DFT results

Mn3BaO4 (#47), element: O
functional: harmonic phonons (r²SCAN+U, with PBEsol+U's Born charges)
softest zone-centre optic mode frequency (r²SCAN+U, negative when imaginary): 92 cm^-1
r2SCAN+U wavenumber of the highest optical mode at Γ excluding the non-analytical term: 463 cm^-1
min ωph(q) over cell-doubling q (r2SCAN+U, < 0 if imaginary): 52 cm^-1
r2SCAN+U most negative phonon frequency (0 if no imaginary modes): 0 cm^-1
upper limit of the r²SCAN+U phonon spectrum: 544 cm^-1
average vibrational frequency from r2SCAN with a Hubbard U correction: 246 cm^-1

Al2MnO4 spinel (#227), element: Al
functional: harmonic phonons (r²SCAN+U, with PBEsol+U's Born charges)
softest zone-centre optic mode frequency (r²SCAN+U, negative when imaginary): 201 cm^-1
r2SCAN+U wavenumber of the highest optical mode at Γ excluding the non-analytical term: 780 cm^-1
min ωph(q) over cell-doubling q (r2SCAN+U, < 0 if imaginary): 109 cm^-1
r2SCAN+U most negative phonon frequency (0 if no imaginary modes): 0 cm^-1
upper limit of the r²SCAN+U phonon spectrum: 798 cm^-1
average vibrational frequency from r2SCAN with a Hubbard U correction: 439 cm^-1
measured: highest zone-centre phonon = 775 cm⁻¹ (single crystal, Raman)

2H-AlCuO2 (#194)
functional: r²SCAN+U, harmonic
softest zone-centre optic mode frequency (r²SCAN+U, negative when imaginary): 71 cm^-1
r2SCAN+U wavenumber of the highest optical mode at Γ excluding the non-analytical term: 861 cm^-1
min ωph(q) over cell-doubling q (r2SCAN+U, < 0 if imaginary): 39 cm^-1
r2SCAN+U most negative phonon frequency (0 if no imaginary modes): 0 cm^-1
upper limit of the r²SCAN+U phonon spectrum: 880 cm^-1
average vibrational frequency from r2SCAN with a Hubbard U correction: 418 cm^-1
measured: AlCuO2 (delafossite 3R, R-3m): highest zone-centre phonon = 773 cm⁻¹ (powder, 300 K, Raman spectroscopy)

2H-NiBaO3
functional: r²SCAN+U, harmonic
softest zone-centre optic mode frequency (r²SCAN+U, negative when imaginary): 32 cm^-1
r2SCAN+U wavenumber of the highest optical mode at Γ excluding the non-analytical term: 647 cm^-1
min ωph(q) over cell-doubling q (r2SCAN+U, < 0 if imaginary): -18 cm^-1
r2SCAN+U most negative phonon frequency (0 if no imaginary modes): -21 cm^-1
upper limit of the r²SCAN+U phonon spectrum: 668 cm^-1

Mn7Ba3O10 (#63)
functional: harmonic phonons (r²SCAN+U, with PBEsol+U's Born charges)
softest zone-centre optic mode frequency (r²SCAN+U, negative when imaginary): 20 cm^-1
average vibrational frequency from r2SCAN with a Hubbard U correction: 254 cm^-1
zero-point vibrational energy (ZPVE) calculated with r2SCAN+U: 47.2 meV/atom
upper limit of the r²SCAN+U phonon spectrum: 577 cm^-1
O mean force constant ⟨F⟩ from r2SCAN+U: 122 N/m
average phonon frequency of O (r2SCAN+U): 341 cm^-1

cubic Mn7CdO12
functional: r²SCAN+U, harmonic
softest zone-centre optic mode frequency (r²SCAN+U, negative when imaginary): 71 cm^-1
r2SCAN+U wavenumber of the highest optical mode at Γ excluding the non-analytical term: 593 cm^-1
min ωph(q) over cell-doubling q (r2SCAN+U, < 0 if imaginary): 55 cm^-1
r2SCAN+U most negative phonon frequency (0 if no imaginary modes): 0 cm^-1
upper limit of the r²SCAN+U phonon spectrum: 593 cm^-1
average vibrational frequency from r2SCAN with a Hubbard U correction: 333 cm^-1

Fe2O3 (#15), element: Fe
functional: harmonic phonons (r²SCAN+U, with PBEsol+U's Born charges)
softest zone-centre optic mode frequency (r²SCAN+U, negative when imaginary): 100 cm^-1
r2SCAN+U wavenumber of the highest optical mode at Γ excluding the non-analytical term: 721 cm^-1
min ωph(q) over cell-doubling q (r2SCAN+U, < 0 if imaginary): 72 cm^-1
r2SCAN+U most negative phonon frequency (0 if no imaginary modes): 0 cm^-1
upper limit of the r²SCAN+U phonon spectrum: 754 cm^-1
average vibrational frequency from r2SCAN with a Hubbard U correction: 366 cm^-1
measured: Fe2O3 (corundum-type alpha, R-3c): highest zone-centre phonon = 614 cm⁻¹ (powder, Raman)